Calculated properties

Calculations on ordered Mg₀.₅Cd₀.₅S₀.₅Te₀.₅ (space group P3m1, trigonal) ((0001) in-plane biaxial strain of +1%) with PW91 yield a wavenumber of the lowest-lying optical phonon at the Brillouin zone centre (negative if imaginary) of 42.47 cm-1.
Calculations on GeC₂O₆ (space group C2, monoclinic) with MACE-MPA-0 (machine-learned potential) yield a formation energy of -1.2 eV atom⁻¹.
With PET-MAD-S 1.6 (machine-learned potential), we obtain for Mg6SeTe5 (space group P-3m1) an incompressibility of 48 GPa.
Calculations on indium mononitride (InN) (space group P6₃/mmc, hexagonal) with DFT (PBEsol) yield an atomic volume of 13 A^3/atom. In experiments on InN (P63mc), the volume is 15.39 Å³/atom (diffraction).
With WC, we obtain for anatase-type zirconium(IV) oxide (space group I4₁/amd, tetragonal) (remark: doubtful: it includes the strain energy of another functional's geometry) a ΔE relative to Pca21 of 37.49 meV/atom.
With HSE03, we obtain for Eu₃In₂O₅F₂ (space group I4/mmm, tetragonal) a largest single-site spin moment (m_max) of 6.926 μ_B.
With SCAN, we obtain for ordered AlP₀.₅As₀.₅ (space group R3m, rhombohedral) an effective mass of electrons of 0.32 mₑ.
With DFT (PBEsol), we obtain for a two-dimensional crystal of manganese iron telluride (MnFeTe₂) (ΔL/L0 = +2% along the in-plane direction orthogonal to a shortest lattice vector, other dimensions clamped) a work function of 4.4 eV.
Calculations on hafnium titanium niobium nitride (Hf₂TiNbN₄) (space group Pmmm, orthorhombic) ((100) in-plane biaxial strain of -2%) with DFT (PBEsol) yield a cell length a of 3.156 Å, a lattice parameter b of 4.317 Å, a cell length c of 6.125 Å, a density of 11.02 g cm⁻³, an average nearest-neighbour interatomic distance of 2.157 Å and a distance from nitrogen to the closest atom in its first coordination shell of 2.154 Å.
Calculations on SnGeSi2O8 (space group Imm2) (at 5 GPa) with DFT (PBEsol) yield a direction-averaged hole mass mh (harmonic mean) of 1.292 mₑ.
Calculations on hexagonal gadolinium trichloride (under uniaxial strain of +2% in the [0001] direction) with r2SCAN meta-GGA yield a computed band gap Eg of 3.5 eV.
Calculations on ordered Zr₀.₂₅Hf₀.₅Ti₀.₂₅S₂ (space group C222, orthorhombic) with PET-OMAD-S (machine-learned potential) yield an atomic volume of 22 A^3/atom.
Calculations on BAlAsBi (space group P3m1) with DFT (PBE) (remark: doubtful) yield a C44 of 33.08 GPa, a νH of 0.229, a polycrystalline longitudinal sound velocity of 4.575 km s⁻¹, a shear sound speed (polycrystalline) of 2.713 km s⁻¹ and a θD from elastic constants of 317.1 K.
With r2SCAN meta-GGA, we obtain for Pb2HfTiO6 (space group Amm2) a formation energy of -2.6 eV atom⁻¹.
With PET-OMat-S (machine-learned potential), we obtain for Os₃NiSb₃As₅ (space group Pm, monoclinic) (remark: without LO-TO splitting) a highest phonon wavenumber at q = 0 (without LO–TO splitting) of 272 cm-1.
With PET-MAD-S 1.6 (machine-learned potential), we obtain for indium telluride (In₃Te₄) (space group Fd3̄m, cubic) a Hill shear modulus of 10.59 GPa, a Hill Young's modulus EH of 29.17 GPa, a C11 of 47.00 GPa, a C12 of 36.09 GPa, a C44 of 16.48 GPa and a νH of 0.378.
With PET-OMat-S+D3(BJ) (machine-learned potential), we obtain for magnesium tin oxide (MgSn₂O₃) (space group P2₁/m, monoclinic) (under uniaxial strain of +1.2% in the [010] direction) an energy difference ΔE with respect to the unstrained lattice of 0.498 meV/atom and a uniaxial stress (tension positive) of 0.841 GPa.
With LAK, we obtain for magnesium dihydride (MgH₂) (space group Imma, orthorhombic) (initially C2/m) an atomic volume of 16 A^3/atom. Measurements on MgH2 (P42/mnm) find a volume of 10.27 Å³/atom (diffraction).
With SevenNet-l3i5 (machine-learned potential), we obtain for BaCaHfZrO6 (space group Pmmm) an atomic volume of 15 A^3/atom.
Calculations on ordered Sn₀.₅Ge₀.₅O₂ (space group Cmmm, orthorhombic) (under uniaxial strain of -0.75% in the [010] direction) with rigid-ion Morse (force field) yield a wavenumber of the lowest-lying optical phonon at the Brillouin zone centre (negative if imaginary) of 170.6 cm-1.
With HSE06@PBE, we obtain for lithium hafnium nitride (Li₂HfN₂) (space group P3̄m1, trigonal) a computed direct band gap of 3.919 eV.
Calculations on ordered Bi₂PTe₂.₅Se₀.₅ (space group P3m1, trigonal) ((101̄0) in-plane biaxial strain of +1%) with optB88-vdW yield an energy difference ΔE with respect to the unstrained lattice of 1.248 meV/atom and an average in-plane normal stress (+ tensile, − compressive) of 0.631 GPa.
Calculations on magnesium rhenium nitride (MgReN₂) (space group P6₃/mmc, hexagonal) with r2SCAN meta-GGA yield an atomic volume of 10 A^3/atom.
With HSE06 hybrid DFT, we obtain for In₂SbI (space group P6₃mc, hexagonal) ((0001) in-plane biaxial strain of -1%) a computed band gap Eg of 0.7 eV.
With DFT (PBE), we obtain for ordered In₀.₂₅Sc₀.₂₅Al₀.₅N (space group Pmm2, orthorhombic) (with the lattice vectors of InGaAl₂N₄) an average nearest-neighbour interatomic distance of 1.925 Å and a Sc-site bond length averaged over the 3 nearest neighbours of 2.081 Å.
With DFT (PBEsol), we obtain for strontium manganese trioxide (SrMnO₃) (space group C222₁, orthorhombic) ((001) in-plane biaxial strain of +3%) (remark: not the ground state) a maximum first-shell O–neighbour separation r_max of 1.966 Å and a lattice strain Δd/d0 of the (001) planes of -1.474 %.
Calculations on a two-dimensional crystal of BiIn₂SbTe₆ (uniaxial strain of +2% parallel to the shortest primitive vector, no Poisson relaxation) with DFT (PBE) (remark: doubtful) yield an ionization energy of 5.2 eV.
Calculations on a two-dimensional crystal of SnBiSbSe₄ with DFT-LDA (remark: doubtful) yield an ionization energy of 5.6 eV.
Calculations on beta-trisilicon tetranitride (initially P63/m) with PBE+D3(BJ) yield a computed band gap Eg of 4.1 eV. When Si3N4 (amorphous) is measured, the band gap is 5.0 eV (298 K).
Calculations on osbornite (titanium(III) nitride) with WC yield a DOS within ~0.2 eV of EF of 0.422 states/eV per atom and an average Fermi velocity of 7.064 10⁵ m/s.
With PET-OMAD-S (machine-learned potential), we obtain for YIn3Al2N6 (space group Cm) an atomic volume of 14 A^3/atom.
With r2SCAN meta-GGA, we obtain for iridium ruthenium platinum silicide (Ir₂RuPtSi₈) (space group Pmm2, orthorhombic) a DOS within ~0.4 eV of EF of 0.332 states/eV per atom.